[DFT (PBEsol)] orthorhombic CaZnAl [Imma]: K_0 = 57 GPa
[HISS] orthorhombic NbZr3C4 [Pmmm], at the lattice parameters of NbTi3C4: density of states N(E) averaged over approximately E_F ± 0.2 eV = 0.147 states/eV per atom
[HSE06 hybrid DFT] monoclinic Cu2HgGeSTe2Se [Cm]: ΔE_f = -0.28 eV atom⁻¹
[r2SCAN meta-GGA] cubic Rb3TeF [Pm-3m]: volume = 33.7 Å^3/atom
[DFT-LDA] Ag2BrCl3 [Pm]: density of states N(E) averaged over approximately E_F ± 0.4 eV = 0.640 states/eV per atom
[SOGGA] cubic MgGeF6 (magnesium hexafluorogermanate) [Fm-3m]: volume = 13.5 Å^3/atom
[SevenNet-0 (machine-learned potential)] cubic Li3Sb (trilithium antimonide) [Fm-3m], +1% biaxial strain parallel to (001): volume = 17.6 Å^3/atom; vs experiment: unstrained Li3Sb (Fm-3m): volume = 17.64 Å³/atom (diffraction)
[PET-OMat-S (machine-learned potential)] monoclinic CuSbTe [C2/c] (remark: without LO-TO splitting): highest optical phonon frequency at Γ = 199 1/cm
[r2SCAN meta-GGA] Sr2PdAgN [P4/mmm]: phonon-limited basal-plane resistivity at room temperature = 58.74 μΩ cm, phonon-induced electrical resistivity in the c direction at room temperature = 12.68 μΩ cm, λ = 0.253, electronic mean free path at room temperature = 9.768 nm
[EAM (force field)] Ni5Pb [R32]: lowest zone-center optical phonon frequency (negative if imaginary) = -59.91 1/cm
[HSE06 hybrid DFT] Ta2AlC MAX phase [P6_3/mmc], +2.4% biaxial strain parallel to (10-10): calculated bandgap energy = 0.00 eV; vs experiment: unstrained Ta2AlC (211 MAX phase, P63/mmc): band gap = 0 eV (a metal, no gap)
[DFT-LDA] rhombohedral SrCaAsBr [R3m] (remark: doubtful: it includes the strain energy of another functional's geometry): ΔE_f = -1.70 eV atom⁻¹